- Cu4Al [P21/m], (100) surface, 8.4 Å film: LDA D(E) averaged from about 0.2 eV below to about 0.2 eV above EF 0.392 states/eV per atom
- triclinic TiNb4TaC6 [No. 1]: r²SCAN D(E) averaged from about 0.4 eV below to about 0.4 eV above EF 0.323 states/eV per atom
- YAu2Si2 [I4/mmm], Ge substituting for Si, 1 in 10: HSE12 D(E) averaged from about 0.4 eV below to about 0.4 eV above EF 0.189 states/eV per atom
- D019 MoIr3, Lu_Mo, site fraction 1/6: r²SCAN D(E) averaged from about 0.4 eV below to about 0.4 eV above EF 0.522 states/eV per atom
- CuGaO2 [Pna21], Al substituting for Ga, 1 in 8: HSE06 calculated max. energy gap near EF 1.221 eV, calculated energy of the lowest unoccupied state relative to the highest occupied state 1.221 eV [observed: undoped CuGaO2 (Pna21): band gap 1.47 eV (powder, diffuse reflectance absorption edge)]
- HfGeTe, thin (100)-oriented layer, thickness ≈ 10 Å: HSEsol+SOC calculated E_gap 0.00 eV
- tetragonal BaPt2Cd4 [No. 136], Li_Cd, site fraction 1/16: r²SCAN a 8.439 Å, cell parameter along the c axis 4.431 Å, mean distance between the dopant and its 9 nearest neighbours 2.948 Å, ΔV_atom/V_atom -0.733 %
- monoclinic tricalcium divanadate [No. 12], W_V, site fraction 1/8: r²SCAN (remark: doubtful) substitution energy 2.41 eV
- ZrSe2I2, P_Se (site 1 of 2) in a sheet, site fraction 1/12: WC (remark: doubtful) EA 4.99 eV
- B2 VRu [No. 221], Y_V, site fraction 1/16: r2SCAN+SOC (remark: doubtful: it includes the strain energy of another functional's geometry) substitution energy 0.83 eV
- Sc5PdNi4 [P4/mmm], (110) surface, 8.9 Å film: PBEsol surface energy γ 1.39 J/m²
- orthorhombic LiRuO3 [No. 62]: BEEF-vdW D(E) averaged from about 0.4 eV below to about 0.4 eV above EF 0.676 states/eV per atom
- TaTcIrAl [F-43m], (110) surface, 8.7 Å film: r2SCAN+SOC D(E) averaged from about 0.2 eV below to about 0.2 eV above EF 0.519 states/eV per atom
- SrGe2I6, neutral I vacancy (next to 1 Ge and 2 Sr) in a sheet, 27-atom cell: PBEsol geometric thickness (center to center of the outermost atoms) 3.720 Å, mean radial displacement of the defect's first coordination shell (positive outward) -0.116 Å, maximum host-atom displacement Δr_max 0.439 Å
- monoclinic PbN3Br [No. 11]: LDA (remark: doubtful: it includes the strain energy of another functional's geometry) heat of formation -0.25 eV/atom
- triclinic Ti4Ir3 [No. 2], neutral V_Ir (site 3 of 3), 28-atom supercell: OFR2 D(E) averaged from about 0.4 eV below to about 0.4 eV above EF 0.819 states/eV per atom
- orthorhombic Ag2CdSiS2Se2 [No. 42], (110) surface plane, 14.1 Å thick film: r2SCAN+rVV10 VBM depth below vacuum 6.09 eV
- Cu2ZnAl2 [Pmmn]: SevenNet-l3i5 (machine-learned potential) mean atomic volume 14.8 Å³ per atom
- tetragonal TiRh5Ga4 [No. 123], (110) surface plane, 8.3 Å thick film: HSE06 vacuum work function 4.72 eV
- TiPt8 [I4/mmm]: PBEsol+DMFT largest local d moment surviving at long times in the paramagnet 0.033 Bohr magnetons, max. d-shell μ_inst 1.542 Bohr magnetons
- tetragonal LaRh2GaGe [No. 107]: PBEsol D(E) averaged from about 0.4 eV below to about 0.4 eV above EF 0.499 states/eV per atom
- monoclinic Nb2W5Mo5 [No. 12]: SevenNet-0 (machine-learned potential) bulk modulus K 271 GPa
- MgYAuCu, thin (110)-oriented layer, ca. 7 Å thick, outermost gold exchanged for lithium: PBEsol avg. NN distance rNN 2.768 Å, geometric thickness (center to center of the outermost atoms) 6.907 Å, nearest-neighbour separation between a substitutional atom and the host film 2.829 Å
- CoNiCu2 [R3m]: EAM (force field) mean atomic volume 11.4 Å³ per atom
- orthorhombic Ag5Cu4 [No. 42], (010) surface plane, 17.6 Å thick film: HSE06 calculated E_gap 0.00 eV
- trigonal discandium carbide [No. 164], Li_Sc, site fraction 1/18: vdW-DF2 D(E) averaged from about 0.4 eV below to about 0.4 eV above EF 0.801 states/eV per atom
- Zn3Mo2O9 [P21/m], Ag substituting for Mo (site 2 of 2), 1 in 4: r²SCAN total spin magnetic moment of the cell 1 Bohr magnetons, largest atomic spin magnetic moment 0.381 Bohr magnetons
- tetragonal Ru2CuAl3 [No. 123], (101) surface plane, 11.4 Å thick film: SOGGA D(E) averaged from about 0.2 eV below to about 0.2 eV above EF 0.456 states/eV per atom
- hexagonal Y3Rh2NiIn3 [No. 189], (10-10) surface plane, 6.4 Å thick film: PBEsol D(E) averaged from about 0.2 eV below to about 0.2 eV above EF 0.649 states/eV per atom
- tetragonal SrPdAgAs2 [No. 129], (100) surface plane, 4.4 Å thick film: vdW-DF vacuum work function 3.68 eV
- YZnSbO [P4/nmm]: BEEF-vdW (remark: doubtful: the gap is so narrow that the bands may be inverted) hole eff. mass (directional harmonic avg.) 0.311 mₑ
- K2MnI5 [I4mm], (100) surface, 8.3 Å film: vdW-DF magnetic moment per atom 0.50 Bohr magnetons per atom